{"formula": "NiCo4Fe5", "sg": "P4/mmm, tetragonal", "case": "(110)-oriented surface, 5.9 Å thick film", "xc": "r2SCAN", "vacuum work function [eV]": 4.97}
{"formula": "Pd (palladium)", "case": "(001)-oriented surface, 9.8 Å thick film", "observed": "Pd (fcc, Fm-3m): work function = 5.12 eV", "xc": "PBE", "vacuum work function [eV]": 5.09}
{"formula": "Al2Ru4NbTi", "sg": "R-3m, rhombohedral", "case": "(10-10)-oriented surface, 3.7 Å thick film", "xc": "PBEsol", "vacuum work function [eV]": 4.32}
{"formula": "NiAs-type CuSn", "sg": "P63/mmc, hexagonal", "case": "(10-10)-oriented surface, 10.7 Å thick film", "xc": "LDA", "vacuum work function [eV]": 4.46}
{"formula": "Ga2MnTi", "sg": "Pmmm, orthorhombic", "case": "(110)-oriented surface, 6.6 Å thick film", "xc": "LDA", "vacuum work function [eV]": 4.48}
{"formula": "AlCuCo", "sg": "F-43m, cubic", "case": "(110)-oriented surface, 3.9 Å thick film", "xc": "optB86b-vdW", "vacuum work function [eV]": 4.49}
{"formula": "Co2C", "sg": "Pnnm", "case": "(001) surface, 5.7 Å film", "xc": "RPBE", "vacuum work function [eV]": 4.39}
{"formula": "Ni2Cu5", "sg": "C2/m", "case": "(001) surface, 14.9 Å film", "xc": "r²SCAN+rVV10", "vacuum work function [eV]": 4.74}
{"formula": "Sn4Pt", "sg": "Ccce, orthorhombic", "case": "(001)-oriented surface, 9.8 Å thick film", "observed": "Sn4Pt (orthorhombic Sn4Pt, Ccce): work function = 4.7 eV (film, (010) face, photoemission secondary electron cut-off)", "xc": "PBE", "vacuum work function [eV]": 4.34}
{"formula": "VNb", "case": "slab cut parallel to the (100) plane, with a thickness of about 8 Å", "xc": "PBE", "remark": "doubtful", "vacuum work function [eV]": 3.59}
{"formula": "NbTi2N3", "sg": "I4/mmm, tetragonal", "case": "(001)-oriented surface, 12.8 Å thick film", "xc": "PBEsol", "vacuum work function [eV]": 3.24}
{"formula": "Pb5SnSe6", "sg": "C2/m", "case": "(010) surface, 6.4 Å film", "xc": "PBEsol", "remark": "doubtful: the k-mesh, or the interpolation on it, may be too coarse", "vacuum work function [eV]": 4.03}
{"formula": "ordered CaSn0.5Ge0.5", "sg": "Amm2, orthorhombic", "case": "(010)-oriented surface, 7.1 Å thick film", "xc": "PBE", "vacuum work function [eV]": 3.45}
{"formula": "PtSnNbSe2S4", "case": "nanosheet", "xc": "optB88-vdW", "remark": "doubtful", "vacuum work function [eV]": 5.13}
{"formula": "AlAu2", "case": "slab cut parallel to the (001) plane, thickness of about 9 Å, with substitution of the outermost Au by In", "xc": "PBE", "vacuum work function [eV]": 3.87}
{"formula": "MoSi", "sg": "P213, cubic", "case": "(001)-oriented surface, 7.3 Å thick film", "xc": "PBE", "vacuum work function [eV]": 4.20}
{"formula": "TlSbTe2", "sg": "R-3m", "case": "(11-20) surface, 11.2 Å film", "xc": "WC", "vacuum work function [eV]": 4.36}
{"formula": "AlB2-type yttrium disilicide", "case": "(11-20)-oriented surface, 8.1 Å thick film", "observed": "YSi2 (phase not stated): work function = 3.48 eV (thermionic emission)", "xc": "PBE", "vacuum work function [eV]": 3.92}
{"formula": "Cu2Ni", "sg": "C2/m, monoclinic", "case": "(100)-oriented surface, 7.6 Å thick film", "xc": "LDA", "vacuum work function [eV]": 4.32}
{"formula": "Al2Pd", "sg": "Fm-3m, cubic", "case": "(311)-oriented surface, 5.3 Å thick film", "xc": "LDA", "vacuum work function [eV]": 4.62}
{"formula": "FeCo", "case": "slab cut parallel to the (001) plane, parent-cubic {110} orientation, with a thickness of about 8 Å", "xc": "PBEsol", "vacuum work function [eV]": 4.93}
{"formula": "BaSi (barium monosilicide)", "sg": "Cmcm, orthorhombic", "case": "(100)-oriented surface, 12.3 Å thick film", "xc": "PBEsol", "vacuum work function [eV]": 2.98}
{"formula": "SrAs", "sg": "P-62m, hexagonal", "case": "(10-10)-oriented surface, 14.3 Å thick film", "xc": "PBE", "vacuum work function [eV]": 2.14}
{"formula": "SnInCu2Au2", "sg": "I4mm, tetragonal", "case": "(100)-oriented surface, 6.0 Å thick film", "xc": "PBE", "vacuum work function [eV]": 4.60}
{"formula": "orthorhombic NiTiSi", "case": "(010)-oriented surface, 3.6 Å thick film", "xc": "PBEsol", "vacuum work function [eV]": 4.53}
{"formula": "ordered Zr0.5Ti0.5N", "sg": "P4/mmm, tetragonal", "case": "(110)-oriented surface, 4.4 Å thick film", "xc": "PBEsol", "vacuum work function [eV]": 2.53}
{"formula": "Al3Pt2Nb", "sg": "Pmc21, orthorhombic", "case": "(110)-oriented surface, 7.4 Å thick film", "xc": "r2SCAN", "vacuum work function [eV]": 4.59}
{"formula": "LaB6 (lanthanum hexaboride)", "sg": "Pm-3m, cubic", "case": "(110)-oriented surface, 8.8 Å thick film", "observed": "work function = 2.5 eV (single crystal, (110) face)", "xc": "r2SCAN", "vacuum work function [eV]": 4.95}
{"formula": "half-Heusler NiMnSb", "sg": "F-43m", "case": "(110) surface, 10.3 Å film", "xc": "LDA", "vacuum work function [eV]": 4.46}
{"formula": "YNi2B2C (yttrium nickel borocarbide)", "sg": "I4/mmm, tetragonal", "case": "(100)-oriented surface, 5.3 Å thick film", "xc": "LDA", "vacuum work function [eV]": 4.32}
{"formula": "TaNbC2", "sg": "R-3m", "case": "(11-20) surface, 4.7 Å film", "xc": "PBEsol", "vacuum work function [eV]": 4.17}
{"formula": "rock-salt scandium monophosphide", "case": "(001)-oriented surface, 10.5 Å thick film", "xc": "PW91", "vacuum work function [eV]": 4.40}